[DFT-r2SCAN] NaHoTi2O6 in Pm: volume = 10.9 Å³ per atom
[r2SCAN+rVV10] lithium magnesium antimonide LiMg₄Sb₃ in P3̄1m, No. 162: volume = 24.6 Å³ per atom
[DFT-r2SCAN] BaMo2P2 in Immm: volume = 20.8 Å³ per atom
[DFT-r2SCAN] Li-Hg compound LiHg₂ in P6/mmm, No. 191: volume = 21.4 Å³ per atom
[DFT-r2SCAN] VMo3C4 in R3m: volume = 10.0 Å³ per atom
[r2SCAN+rVV10] lithium gold sulfide Li₃AuS₂ in Ibam, No. 72: volume = 16.8 Å³ per atom; vs experimental value: volume 17.04 Å³/atom (153 K, diffraction)
[r2SCAN+rVV10] alpha-tetraphosphorus tetrasulfide in C2/c, No. 15: volume = 23.2 Å³ per atom; vs experimental value: volume 23.57 Å³/atom (diffraction)
[r2SCAN+rVV10] yttrium oxycyanamide (Y₂O₂(CN₂)) in P3̄m1, No. 164: volume = 13.8 Å³ per atom
[DFT-r2SCAN] LiAuIn4 in I422: volume = 21.8 Å³ per atom
[r2SCAN+rVV10] cesium palladium chloride CsPdCl₃ in Ibam, No. 72: volume = 29.8 Å³ per atom
[DFT-PBE] potassium copper sulfide KCu₃S₂ in C2/m, No. 12: volume = 18.3 Å³ per atom; vs experimental value: volume 18.23 Å³/atom (diffraction)
[DFT-r2SCAN] nickel silicide Ni₂Si₃ in P3̄m1, No. 164: volume = 12.4 Å³ per atom
[DFT-r2SCAN] Li₂(BF₄)F in P1̄, No. 2: volume = 10.4 Å³ per atom
[r2SCAN+rVV10] CsBi2CuS4 in Cmc21: volume = 25.9 Å³ per atom; vs experimental value: volume 26.35 Å³/atom (diffraction)
[DFT-r2SCAN] lithium gallium germanide Li₄GaGe₃ in P4/mmm, No. 123: volume = 15.5 Å³ per atom
[DFT-PBEsol] niobium nitride (NbN) in P6̄2m, No. 189: volume = 11.2 Å³ per atom; vs experimental value: NbN (Fm-3m): volume 10.52 Å³/atom (diffraction)
[DFT-HSE06] Li₂CuBN₂ in P4₂/mnm, No. 136: volume = 9.7 Å³ per atom
[DFT-HSE06] SrLaO₂I in Cmcm, No. 63: volume = 24.8 Å³ per atom
[r2SCAN+rVV10] sodium hexafluoroarsenate (NaAsF₆) in Pn3̄, No. 201: volume = 14.0 Å³ per atom
[DFT-r2SCAN] barium bismuth oxide Ba₂BiO₄ in I4/mmm, No. 139: volume = 18.4 Å³ per atom
[DFT-r2SCAN] Ba₂Si₂HF in Amm2, No. 38: volume = 23.9 Å³ per atom
[r2SCAN+U] yttrium nickelate (YNiO₃) in R3̄, No. 148: volume = 10.5 Å³ per atom
[r2SCAN+rVV10] MgBr2 in I-42d: volume = 31.4 Å³ per atom
[DFT-r2SCAN] sodium strontium bismuth fluoride NaSrBiF₆ in P3̄, No. 147: volume = 13.7 Å³ per atom